Computed values

At the PW91 level, HfTi3Si4 (Pmn21) ((001) in-plane biaxial strain of -1%) shows a volume of 15 Å³ per atom.
At the PBEsol level, cubic vacancy-ordered double perovskite rubidium hexaiodotellurate shows a volume of 42 Å³ per atom.
According to PET-OMat-S (machine-learned potential), rock-salt GeC (Fm-3m) (+3% biaxial strain in the (001) plane) has a volume of 11 Å³ per atom.
According to PBE, Ag3Cu3Sn2 (Pm) (+1% uniaxial strain along [001]) has a volume of 17 Å³ per atom.
According to r2SCAN, InAuPdBi (F-43m) has a volume of 21 Å³ per atom.
At the PBEsol level, Ga3Al3N4P2 (Cm) shows a volume of 13 Å³ per atom.
According to PET-OMat-S (machine-learned potential), TaReMoP3 (Amm2) has a volume of 15 Å³ per atom.
In the lab, unstrained In2Si2O7 (C2/m) shows a volume of 11.89 Å³/atom (300 K, diffraction). At the PET-OMAD-S (machine-learned potential) level, indium disilicate (C2/m) ((100) in-plane biaxial strain of +2.25%) shows a volume of 12 Å³ per atom.
At the SevenNet-l3i5 (machine-learned potential) level, BaSrTi2S6 (P-6m2) shows a volume of 23 Å³ per atom.
At the SevenNet-0 (machine-learned potential) level, Y6ScInN8 (C2/m) (+4.5% strain applied along the [100] axis) shows a volume of 15 Å³ per atom.
Measurements on unstrained PtBi2 (Pa-3) find a volume of 25.09 Å³/atom (diffraction). According to LDA, trigonal platinum dibismuthide (P31m) ((0001) in-plane biaxial strain of -3%) has a volume of 25 Å³ per atom.
According to PBEsol, NbSF2 (P4/mmm) ((001) in-plane biaxial strain of -3%) has a volume of 18 Å³ per atom.
At the GFN1-xTB (tight binding) level, Ru11Mo (Pmm2) (+3% strain applied along the [100] axis) shows a volume of 15 Å³ per atom.
According to PBE+D3(BJ), Ga4Se3S (P3m1) (-1% biaxial strain in the (0001) plane) has a volume of 23 Å³ per atom.
Experimentally, Li2CdPb (F-43m) has a volume of 19.97 Å³/atom (diffraction). According to PET-OMat-S (machine-learned potential), Li2CdPb (F-43m) has a volume of 22 Å³ per atom.
At the PBEsol level, VMoN2 (P-6m2) ((0001) in-plane biaxial strain of +2%) shows a volume of 9 Å³ per atom.
According to PET-OMat-S (machine-learned potential), Co4HfZrSi4 (Cmmm) ((001) in-plane biaxial strain of -1.5%) has a volume of 13 Å³ per atom.
According to PBEsol, Li4MgZnSiGeO8 (Pm) (1.5 GPa) has a volume of 10 Å³ per atom.
Measurements on unstrained CuAlO2 (R-3m) find a volume of 10.04 Å³/atom (diffraction). According to r2SCAN, delafossite copper aluminum oxide (R-3m) ((0001) in-plane biaxial strain of -0.8%) has a volume of 10 Å³ per atom.
According to PBE, MnOsPtGa (R3m) (+4.5% strain applied along the [0001] axis) has a volume of 15 Å³ per atom.
At the PET-OMAD-S (machine-learned potential) level, Au3In2Ag (C2/m) (2 GPa) shows a volume of 18 Å³ per atom.
At the PBE level, HfZr2TiO8 (I-42m) (-0.8% strain applied along the [001] axis) shows a volume of 11 Å³ per atom.
According to r2SCAN, Mo6BC3 (Amm2) has a volume of 11 Å³ per atom.
According to PBE, ReMoN2O2 (Pc) has a volume of 10 Å³ per atom.